Computed values

Q: What does rev-vdW-DF2 give for Ge2SSe in Pmn21, No. 31?
A: The m_e* is 0.26 m0.

Task: estimate the HSE06 result for Hg3S2Se in Cm, No. 8.
Answer: theoretical E_g^dir 0.165 eV

Q: What does PBE give for La2ScAlO6 in P4/mmm, No. 123 (lattice fixed to that of La2GaAlO6)?
A: The mean nearest-neighbour (NN) spacing is 2.048 Å and the Sc-site bond length averaged over the 6 nearest neighbours is 1.972 Å.

Q: What does mBJ give for CdCoF4 in Cmmm, No. 65?
A: The maximum site-projected spin moment is 2.859 μB.

Experimentally, unstrained NiO (rock salt, Fm-3m) has an ordered moment of 2 μB (for Ni).
Q: What does LDA give for NiO in Fm-3m (+0.8% biaxial strain in the (110) plane) (remark: not the ground state)?
A: The electronic density of states near the Fermi level (within about 0.2 eV) is 1.006 states/eV per atom, the mean Fermi velocity ⟨v_F⟩ is 3.957 10⁵ m/s and the maximum site-projected spin moment is 0.000 μB.

Q: What does MACE-MPA-0 (machine-learned potential) give for CuVPCl in Fmm2, No. 42 (remark: not the ground state; doubtful: it includes the strain energy of another functional's geometry)?
A: The E_f is -0.25 eV per atom.

Q: What does r2SCAN+D3(BJ) give for BiSe3 in P4/mmm, No. 123 (lattice fixed to that of AuSe3)?
A: The theoretical energy gap is 0.00 eV.

Task: estimate the GFN1-xTB (tight binding) result for LiMo3S6 in P-3m1 (at 4.5 GPa).
Answer: theoretical energy gap 0.00 eV

Q: What does GFN1-xTB (tight binding) give for Ga4AlP5 in R3m, No. 160 (remark: without LO-TO splitting)?
A: The highest-frequency Γ mode without LO–TO splitting is 390 cm-1.

Task: estimate the PBE result for AgIn in P-6m2, No. 187 ((11-20) biaxial strain, ε = -2%).
Answer: electronic density of states near the Fermi level (within about 0.2 eV) 0.314 states/eV per atom, mean Fermi velocity ⟨v_F⟩ 11.18 10⁵ m/s and ⟨σ_∥⟩ (tension positive) -1.247 GPa

Q: What does PBEsol give for Ca3PbF8 in Cmmm?
A: The orientationally averaged effective hole mass (harmonic average) is 4.243 m0.

Task: estimate the PBE result for PbLaScO4 in I4mm.
Answer: m_e* 0.48 m0

Task: estimate the MACE-MPA-0 (machine-learned potential) result for La2ZrN2S2 in P-6m2, No. 187.
Answer: minimum optical phonon frequency ω_min at the Γ point (imaginary modes negative) 12.15 cm-1

When unstrained LuAuGe (P63mc) is measured, the volume is 19.68 Å³/atom (diffraction).
Q: What does PBE give for LuAuGe in P63mc, No. 186 ([0001] axis strained uniaxially by -0.5%)?
A: The V/N is 20.4 Å^3/atom.

Q: What does PBE+D3(BJ) give for GeSSe in P3m1, No. 156 (remark: without LO-TO splitting)?
A: The highest-frequency Γ mode without LO–TO splitting is 353 cm-1.

Q: What does PBE give for BaPbZr2O6 in I-42m?
A: The E_f is -2.87 eV per atom.

Q: What does PBE+D3(BJ) give for ScHS2 in Cmc21?
A: The E_f is -1.33 eV per atom.

Q: What does PBE give for LiCu3In2 in P63/mmc, No. 194?
A: The theoretical energy gap is 0.00 eV.

Q: What does PBEsol give for Se in Pmma, No. 51?
A: The electronic density of states near the Fermi level (within about 0.2 eV) is 0.496 states/eV per atom.

Task: estimate the PBEsol result for NaSi in Fm-3m.
Answer: crystallographic density D_x 1.750 g/cm³, mean nearest-neighbour (NN) spacing 2.893 Å, a 5.787 Å and minimum distance from Na to any other atom 2.893 Å

Task: estimate the MACE-MPA-0+D3(BJ) (machine-learned potential) result for KScHf2O6 in P4/mmm, No. 123.
Answer: E_f -3.18 eV per atom

Experiment gives PtSn4 (Ccce) a volume of 23.39 Å³/atom (diffraction).
Q: What does r2SCAN give for PtSn4 in Ccce, No. 68?
A: The V/N is 23.8 Å^3/atom.

Task: estimate the PBEsol result for Cu3NbTe2S2 in Cmm2, No. 35 (lattice fixed to that of Cu3NbSe2S2).
Answer: orientationally averaged effective hole mass (harmonic average) 0.368 m0

Task: estimate the PBE result for La2YTaO7 in Cmmm, No. 65.
Answer: orientationally averaged effective hole mass (harmonic average) 1.912 m0